According to PBEsol, Hf3ZrS8 (space group No. 115) has a density of 6.154 g/cm³, a mean distance to the nearest neighbour of 2.524 Å, a lattice constant a of 4.346 Å, a lattice constant c of 12.62 Å and a mean distance from the S site to its 2 nearest neighbours of 2.524 Å. At the r2SCAN level, PdMg4 (space group Ccce) shows a density of 3.106 g/cm³, a mean distance to the nearest neighbour of 2.631 Å, a lattice constant a of 6.200 Å, a lattice constant b of 11.36 Å, a lattice constant c of 6.185 Å and a mean distance from the Mg site to its 2 nearest neighbours of 2.676 Å. According to PBEsol, RuNiCu4Al6 (space group No. 10) has a density of 5.893 g/cm³, a mean distance to the nearest neighbour of 2.481 Å, a lattice constant a of 4.894 Å, a lattice constant b of 4.722 Å, a lattice constant c of 7.025 Å and a β of the conventional cell of 91.90 °. At the PBE level, CoPtIr2Si4 (space group No. 6) shows a density of 11.06 g/cm³, a mean distance to the nearest neighbour of 2.371 Å, a lattice constant a of 5.423 Å, a lattice constant b of 3.383 Å, a lattice constant c of 6.142 Å and a β of the conventional cell of 90.11 °. At the PBEsol level, VNbN (space group No. 156) shows a density of 7.327 g/cm³, a mean distance to the nearest neighbour of 2.049 Å, a lattice constant a of 2.995 Å, a lattice constant c of 4.605 Å and a mean distance from the V site to its 3 nearest neighbours of 2.005 Å. At the PBE level, ZnPbPSb (space group No. 25) shows a density of 6.035 g/cm³, a mean distance to the nearest neighbour of 2.564 Å, a lattice constant a of 4.337 Å, a lattice constant b of 4.381 Å, a lattice constant c of 6.160 Å and a mean distance from the Pb site to its 4 nearest neighbours of 2.808 Å. According to PBE+D3(BJ), Zr4SSe6Te (space group No. 156) has a density of 5.642 g/cm³, a mean distance to the nearest neighbour of 2.679 Å, a lattice constant a of 3.732 Å, a lattice constant c of 24.36 Å and a mean distance from the Zr site to its 6 nearest neighbours of 2.696 Å. At the PBEsol level, AuAsP2O7 (space group No. 5) shows a density of 5.285 g/cm³, a mean distance to the nearest neighbour of 1.642 Å, a lattice constant a of 6.697 Å, a lattice constant b of 9.547 Å, a lattice constant c of 4.492 Å and a β of the conventional cell of 102.7 °. In experiments on SiC (phase not stated), the density is 3.21 g/cm³ (300 K). At the r2SCAN level, SiC (space group No. 194) shows a density of 4.005 g/cm³, a mean distance to the nearest neighbour of 2.026 Å, a lattice constant a of 2.857 Å, a lattice constant c of 4.702 Å and a shortest distance from Si to another atom of 2.026 Å. At the PBE level, Ba2RuTaO6 (space group No. 123) shows a density of 7.941 g/cm³, a mean distance to the nearest neighbour of 2.169 Å, a lattice constant a of 4.095 Å, a lattice constant c of 8.137 Å and a mean distance from the Ru site to its 6 nearest neighbours of 2.064 Å. According to PBE, NaYVO4 (space group No. 107) has a density of 4.566 g/cm³, a mean distance to the nearest neighbour of 1.994 Å, a lattice constant a of 3.746 Å, a lattice constant c of 11.76 Å and a mean distance from the Y site to its first shell of neighbours of 2.195 Å. According to r2SCAN, SnSrTa2O6 (space group No. 123) has a density of 8.387 g/cm³, a mean distance to the nearest neighbour of 2.178 Å, a lattice constant a of 4.029 Å, a lattice constant c of 8.102 Å and a mean distance from the Sn site to its 12 nearest neighbours of 2.896 Å. According to PBEsol, Ti2Zr3Al (space group R32) has a density of 5.640 g/cm³, a mean distance to the nearest neighbour of 2.981 Å, a lattice constant a of 5.272 Å, a lattice constant c of 14.54 Å and a mean distance from the Ti site to its 12 nearest neighbours of 3.023 Å. According to PBE, Mg5ZnSe6 (space group No. 65) has a density of 4.433 g/cm³, a mean distance to the nearest neighbour of 2.726 Å, a lattice constant a of 5.486 Å, a lattice constant b of 16.45 Å, a lattice constant c of 5.485 Å and a mean distance from the Se site to its 6 nearest neighbours of 2.743 Å. Experiment gives MoAs2 (C2/m) a = 9.07, b = 3.3, c = 7.73 Å (powder, X-ray diffraction, on the paper's own axes). At the r2SCAN level, MoAs2 (space group No. 12) shows a density of 8.013 g/cm³, a mean distance to the nearest neighbour of 2.545 Å, a lattice constant a of 9.071 Å, a lattice constant b of 3.328 Å, a lattice constant c of 7.744 Å and a β of the conventional cell of 119.4 °. According to r2SCAN, MgCdHg2S4 (space group No. 25) has a density of 5.529 g/cm³, a mean distance to the nearest neighbour of 2.503 Å, a lattice constant a of 4.154 Å, a lattice constant b of 8.300 Å, a lattice constant c of 5.803 Å and a mean distance from the S site to its 4 nearest neighbours of 2.534 Å.